orthorhombic MoNbS₈TaZr (No. 25) was studied in rVV10, where its spin polarization ratio near the Fermi energy equals 12.78 %, its Voigt–Reuss–Hill shear modulus equals 23.05 GPa, its Hill Young's modulus EH equals 59.97 GPa, its max. Γ phonon freq. (computed cell) equals 376.0 cm^-1, its maximum local spin moment equals 0.410 μ_B and its mixing energy relative to ZrTa₂MoS₈ and ZrNb₂MoS₈ in the Pmm2 structure equals 1.854 meV/atom. orthorhombic MoN₃Y (No. 40) was studied in r2SCAN, where its orientationally averaged effective hole mass (harmonic average) equals 0.832 m_0. A Hᵢ⁰ center in tetragonal PdZn₈ (No. 139) (supercell of 27 atoms) was studied in r2SCAN, where its DOS near EF (about ±0.4 eV) equals 0.248 states/eV per atom. Within AM05+SOC, Sb substituting for Fe in L12 FePd3 (Pm-3m) (11.1% Sb) is found to have a DOS near EF (about ±0.4 eV) of 1.062 states/eV per atom, a total magnetization of the cell of 34.22 μ_B, a maximum local spin moment of 3.270 μ_B and a maximum absolute m_orb over all atomic sites of 0.084 μ_B. Within PBEsol, the (100) surface of Pd2Zn5 (P4/mbm) (13.1 Å film) is found to have a DOS near EF (about ±0.2 eV) of 0.369 states/eV per atom. A Ge_C⁰ center in monoclinic ordered Sn₀.₅Si₂Ge₁.₅C (No. 8) (30-atom cell, chemical potentials of the pure elements) was studied in optPBE-vdW (remark: doubtful: it includes the strain energy of another functional's geometry), where its formation energy equals 0.02 eV. The (110) surface of Ca3Pd4Bi2 (C2/m) (8.4 Å film) was studied in HSE06, where its DOS near EF (about ±0.2 eV) equals 0.297 states/eV per atom. Within SCAN, a neutral Ge vacancy (site 3 of 15) in Ge15C (P1) (32-atom cell) is found to have a DOS near EF (about ±0.4 eV) of 0.176 states/eV per atom. Within r²SCAN+D3(BJ), a (010)-oriented orthorhombic O₅Sr₂Zn₃ surface (No. 71) (slab thickness = 6.3 Å) is found to have a specific surface energy of 1.06 J/m2. Within LAK, monoclinic ordered NaSbSe₀.₅S₁.₅ (No. 6) (remark: doubtful: it includes the strain energy of another functional's geometry) is found to have an enthalpy of formation of -0.74 eV/atom. Within r2SCAN, rhombohedral iron(III) selenide (Fe₂Se₃) (No. 167) is found to have an enthalpy of formation of -0.14 eV/atom. Within HISS, an O_N center (site 2 of 4) in tetragonal C₃Hf₃N₄Ti₄ (No. 107) (dopant: O, 25%) is found to have a DOS near EF (about ±0.4 eV) of 0.238 states/eV per atom. Within r²SCAN+D3(BJ), an Al_Mo center (next to 6 Se) in monoclinic Mo₃Se₆Te₂V (No. 8) (1/6 substitution) is found to have a lattice parameter a of 6.823 angstrom, a unit cell dimension b of 26.17 angstrom, a cell length c of 3.421 angstrom, an average of the 6 shortest interatomic distances from the doping site of 2.555 angstrom and a relative change in volume per atom of 2.127 %. a (11-20)-oriented rhombohedral LaP₂Y surface (No. 166) (slab thickness = 10.2 Å) was studied in r²SCAN+SOC (remark: doubtful: it includes the strain energy of another functional's geometry), where its specific surface energy equals 1.45 J/m2. monoclinic Fe₂S₄V (No. 6) was studied in SCAN+rVV10 (remark: doubtful: it includes the strain energy of another functional's geometry), where its enthalpy of formation equals -0.64 eV/atom. Within PET-OMat-S (machine-learned potential), a neutral Pt vacancy (site 1 of 2) in TiPt4Se10 (P-3m1) (45-atom cell, from the pure elements) (remark: doubtful: it includes the strain energy of another functional's geometry) is found to have a formation energy of 3.09 eV. An In_Cu center in β-CCuNS (No. 160) (1/8 substitution) was studied in GW (G₀W₀@r²SCAN), where its calculated largest gap near EF equals 3.173 eV and its calculated gap between the highest occupied and lowest unoccupied levels equals 3.173 eV. Experimentally, undoped CCuNS (beta, hexagonal (rhombohedral), R3m) has a band gap of 3.6 eV (powder, UV-visible absorption). Within LDA, a (110)-oriented tetragonal InTa₃ surface (No. 123) (slab thickness = 7.2 Å) is found to have a work function φ of 4.96 eV. The (10-10) surface of Y3PtIn5 (P-62m) (12.8 Å film) was studied in r2SCAN, where its DOS near EF (about ±0.2 eV) equals 0.476 states/eV per atom. Within r2SCAN, Y3Ni8Ga (Cm) is found to have a lattice parameter a of 8.594 angstrom, a unit cell dimension b of 4.962 angstrom and a cell length c of 8.565 angstrom. Within TM, a V_Hg⁰ center (site 1 of 3) in monoclinic CdHg₃S₆Zn₂ (No. 8) (36-atom cell, chemical potentials of the pure elements) (remark: doubtful: it includes the strain energy of another functional's geometry) is found to have a formation energy of 2.05 eV. A sheet of CdSbI (P21/m) (1 layer) was studied in rVV10, where its E_vac − E_CBM equals 4.93 eV. tetragonal sodium disulfide (NaS) (No. 139) was studied in MACE-MPA-0 (machine-learned potential), where its volume per atom equals 28.5 Å^3/atom. In the lab, NaS (R-3m) shows a volume of 26.23 Å³/atom (diffraction). a (010)-oriented monoclinic AlSbTe₃ surface (No. 11) (slab thickness = 6.1 Å) was studied in PBEsol, where its E_vac − E_CBM equals 4.40 eV. Within HSE06, orthorhombic BiHfZr (No. 62) (remark: doubtful: it includes the strain energy of another functional's geometry) is found to have an enthalpy of formation of -0.33 eV/atom. monoclinic AuSbSn₃ (No. 14) was studied in PET-OMAD-S (machine-learned potential), where its enthalpy of formation equals -0.02 eV/atom. A Cᵢ⁰ center in rhombohedral CeC₃O₆H₃ (No. 160) (26-atom cell, chemical potentials of the pure elements) was studied in r2SCAN (remark: doubtful: it includes the strain energy of another functional's geometry), where its formation energy equals 2.85 eV. Within r²SCAN+SOC, an Auᵢ⁰ center in orthorhombic Ag₇Au₅ (No. 25) (Ag-rich limit, 36-atom supercell) (remark: doubtful: it includes the strain energy of another functional's geometry) is found to have a formation energy of 3.36 eV. a (11-20)-oriented rhombohedral O₁₂Sc₆Te surface (No. 148) (slab thickness = 9.2 Å) was studied in PBEsol, where its specific surface energy equals 1.33 J/m2. a (10-10)-oriented trigonal Ag₃CaSr₂ surface (No. 164) (slab thickness = 9.3 Å) was studied in r2SCAN, where its calculated band gap equals 0.00 eV. a (110)-oriented tetragonal Au₄RhY₅ surface (No. 123) (slab thickness = 7.5 Å) was studied in HSE06, where its work function φ equals 3.30 eV. monoclinic Al₂C₄TaTi (No. 12) was studied in r2SCAN, where its shortest interatomic distance equals 2.134 angstrom.